First-principles data

[r²SCAN] B3 AlAs: volume = 23 Å³ per atom; vs experiment: volume = 22.67 Å³/atom (diffraction)
[HSE] HfSnO3 [R3m]: volume = 14 Å³ per atom
[r²SCAN] BaTiTa3Nb4O14 [Pmc21]: volume = 12 Å³ per atom
[r2SCAN+U] NiScO3 [R3]: volume = 10 Å³ per atom
[r²SCAN] Pb2Cu3InO7 [Pmmm]: volume = 12 Å³ per atom
[r²SCAN] hexagonal NiSe: volume = 16 Å³ per atom; vs experiment: volume = 15.51 Å³/atom (diffraction)
[r²SCAN] InGa2N3 [P61]: volume = 13 Å³ per atom
[r²SCAN] PrNiSbO6 [P312]: volume = 13 Å³ per atom
[HSE06+D3] CuAuAl2Te4 [I-4]: volume = 27 Å³ per atom
[r²SCAN] LiTi3N4 [C2/m]: volume = 9 Å³ per atom
[r²SCAN] TiTa4Ge3 [I4/mcm]: volume = 16 Å³ per atom
[r2SCAN+U] CoCr(BO3)2 [R-3]: volume = 8 Å³ per atom